DFT results

K2CdSnS4 (I-42m), +1.5% isotropic strain within the (110) plane
functional: PET-MAD-S 1.6 (machine-learned potential)
atomic volume: 26.0 A^3/atom

SrNiF6 (R-3m)
functional: DFT-PBEsol
atomic volume: 12.1 A^3/atom
expt.: volume 12.02 Å³/atom (diffraction)

Sr2VWO6 (Fm-3m)
functional: DFT-PBEsol
remark: not the ground state
atomic volume: 11.8 A^3/atom

TaNbFe (Imma)
functional: DFT-PBEsol
atomic volume: 15.2 A^3/atom

In2Al3P4Sb (R3m), -1% isotropic strain within the (11-20) plane
functional: r²SCAN+D3(BJ)
atomic volume: 23.6 A^3/atom

Hf2ZrLiN (P4/mmm)
functional: hybrid DFT (HSE06)
atomic volume: 17.4 A^3/atom

ordered VSe1.25S0.75 (Cm)
functional: vdW-DF2
atomic volume: 22.5 A^3/atom

LiScPb2O6 (R3)
functional: DFT-PBEsol
atomic volume: 12.5 A^3/atom

ordered Zn0.25Cd0.75Te (Amm2)
functional: vdW-DF2
atomic volume: 37.6 A^3/atom

Ga2AlB3N2As4 (Cm)
functional: hybrid DFT (HSE06)
atomic volume: 14.5 A^3/atom

Ga2Al3P2Sb3 (R3m), under an applied pressure of 1.5 GPa
functional: DFT (r2SCAN)
atomic volume: 24.9 A^3/atom

Ti3Se2 (I4/mmm)
functional: BEEF-vdW
atomic volume: 19.4 A^3/atom

TaNi2Al (Fm-3m)
functional: MACE-MPA-0 (machine-learned potential)
atomic volume: 13.3 A^3/atom

gamma-Mg2SiO4
functional: PET-MAD-S 1.6 (machine-learned potential)
atomic volume: 9.4 A^3/atom
expt.: volume 9.36 Å³/atom (diffraction)

NaFeS3 (R-3)
functional: hybrid DFT (HSE06)
atomic volume: 19.0 A^3/atom

Ag4Pt2InAl (P-6m2)
functional: hybrid DFT (HSE06)
atomic volume: 18.4 A^3/atom

Cs2NiO2 (I4/mmm)
functional: DFT (LDA)
atomic volume: 24.1 A^3/atom

ordered InP0.5Sb0.5 (R3m)
functional: DFT (LDA)
atomic volume: 29.2 A^3/atom

LiCd2GaO4 (I-42m)
functional: MACE-MPA-0 (machine-learned potential)
atomic volume: 14.1 A^3/atom

Au2AgGa (I4/mmm)
functional: WC
atomic volume: 16.8 A^3/atom

Ti2Se (P63/mmc), -2.4% biaxial strain in the (0001) plane
functional: hybrid DFT (HSE06)
atomic volume: 16.6 A^3/atom
expt.: unstrained Ti2Se (Pnnm): volume 16.46 Å³/atom (diffraction)

GaAl3N3As (Cm), under an applied pressure of 8 GPa
functional: DFT-PBEsol
atomic volume: 12.6 A^3/atom

MgCd5 (P-62m)
functional: DFT (r2SCAN)
atomic volume: 21.4 A^3/atom

CuGa3As2Se2 (P-4m2), under an applied pressure of 1.5 GPa
functional: DFT (LDA)
atomic volume: 21.3 A^3/atom

K2NaOBr (P4/mmm)
functional: GAM
atomic volume: 26.6 A^3/atom

Ag3NbSe3Te (R3m)
functional: DFT (r2SCAN)
atomic volume: 30.5 A^3/atom

BaZrCu (P4/nmm)
functional: MACE-MPA-0 (machine-learned potential)
remark: doubtful: it relaxed to a cell whose proportions differ from the given one's by over 8%
atomic volume: 29.2 A^3/atom

ZnO (P6_3mc), -1% isotropic strain within the (11-20) plane
functional: r²SCAN0
atomic volume: 11.5 A^3/atom

ScSbSeTe2 (C2/m)
functional: HSE06+D3(BJ)
atomic volume: 27.9 A^3/atom

Pd7Ir (Fm-3m)
functional: DFT-PBEsol
atomic volume: 14.4 A^3/atom

Ti3Ir2AuGa2Al (Amm2)
functional: hybrid DFT (HSE06)
atomic volume: 15.3 A^3/atom

chalcopyrite CuGaSe2 (I-42d)
functional: DFT (r2SCAN)
atomic volume: 21.8 A^3/atom
expt.: volume 21.76 Å³/atom (293 K, diffraction)